According to r2SCAN+rVV10, averaged at 300 K, SrAs2O6 (P-31m, no. 162) has an average effective mass of holes of 6.28 m_e.

At the r2SCAN, averaged at 300 K, over all directions level, Cd4ZnS5 (R3m) shows an average effective mass of holes of 1.03 m_e.

At the r2SCAN+rVV10, averaged at 300 K level, the strontium gallium oxide Sr3Ga2O6 (I4/mmm, no. 139) shows an average effective mass of holes of 1.23 m_e.

At the r2SCAN+rVV10, without spin-orbit coupling, averaged at 300 K, over all directions level, ordered Hg0.2Zn0.8S (R3m, no. 160) shows an average effective mass of holes of 1.31 m_e.

According to r2SCAN+rVV10, averaged at 300 K, ScAlCO (R-3m, no. 166) has an average effective mass of holes of 0.57 m_e.

At the r2SCAN, averaged at 300 K, over all directions level, silver metasilicate (Ag2SiO3) (P2_12_12_1, no. 19) shows an average effective mass of holes of 2.69 m_e.

According to r2SCAN, averaged at 300 K, over all directions, cubic barium thorate has an average effective mass of holes of 0.73 m_e.

According to r2SCAN+rVV10, averaged at 300 K, cubic SrSnO3 (Pm-3m) has an average effective mass of holes of 1.85 m_e.

According to r2SCAN+rVV10, without spin-orbit coupling, averaged at 300 K, over all directions, the scandium indium sulfide ScInS3 (Cmc2_1, no. 36) has an average effective mass of holes of 0.72 m_e.

According to r2SCAN+rVV10, averaged at 300 K, Rb2Mo(O2)4 (P21/c) has an average effective mass of holes of 21.48 m_e.

At the r2SCAN+rVV10, averaged at 300 K level, ZrNbO4F (P222_1, no. 17) shows an average effective mass of holes of 2.04 m_e.

According to a calculation of effective masses (r2SCAN on HSE06's structure, without spin-orbit coupling), corundum-type Mg4Ta2O9 has an average effective mass of holes of 3.38 m_e, a smallest principal effective mass of holes of 2.71 m_e, an effective hole mass m_h* along the direction of largest mass of 6.66 m_e, a DOS effective mass m_d* for holes of 7.79 m_e, a splitting between the top two valence bands at the VBM of 0.09 eV and a smallest energy separation to the next band among states near the valence band maximum of 0.00 eV.

According to r2SCAN+rVV10, without spin-orbit coupling, averaged at 300 K, over all directions, zinc cyanamide (ZnCN2) (I-42d, no. 122) has an average effective mass of holes of 2.14 m_e.

According to r2SCAN+rVV10, without spin-orbit coupling, averaged at 300 K, over all directions, the cesium lanthanum zinc sulfide CsLaZnS3 (Cmcm, no. 63) has an average effective mass of holes of 2.02 m_e.

According to r2SCAN+rVV10, averaged at 300 K, chalcopyrite BeSnAs2 (I-42d) has an average effective mass of holes of 0.31 m_e.

According to r2SCAN+rVV10, averaged at 300 K, CdBe2Se3 (Fdd2) has an average effective mass of holes of 0.71 m_e.

At the r2SCAN, averaged at 300 K, over all directions level, ordered ZnSn0.5Ge0.5N2 (Pmn2_1, no. 31) shows an average effective mass of holes of 0.89 m_e.

According to r2SCAN, averaged at 300 K, over all directions, Sr4(CN2)N2 (Pnma, no. 62) has an average effective mass of holes of 5.36 m_e.

At the r2SCAN+rVV10, without spin-orbit coupling, averaged at 300 K, over all directions level, the cadmium zinc sulfide Cd2ZnS3 (Imm2, no. 44) shows an average effective mass of holes of 0.77 m_e.

According to r2SCAN+rVV10, without spin-orbit coupling, averaged at 300 K, over all directions, Hg3BeSe4 (I-42m) has an average effective mass of holes of 0.57 m_e.

According to r2SCAN, averaged at 300 K, over all directions, Ga2GeSe (I-42d, no. 122) has an average effective mass of holes of 0.52 m_e.

At the r2SCAN, without spin-orbit coupling, averaged at 300 K, over all directions level, Ga2GeTe (I-42d, no. 122) shows an average effective mass of holes of 0.32 m_e.

At the r2SCAN, averaged at 300 K, over all directions level, the bismuth magnesium tin oxide Bi2MgSnO6 (R3, no. 146) shows an average effective mass of holes of 3.27 m_e.

According to r2SCAN+rVV10, averaged at 300 K, 3R-copper aluminum oxide has an average effective mass of holes of 2.34 m_e. In experiments on CuAlO2 (R-3m), the hole mass is 0.9 m_e (delafossite 3R, single crystal, in the basal plane, 300 K, ARPES).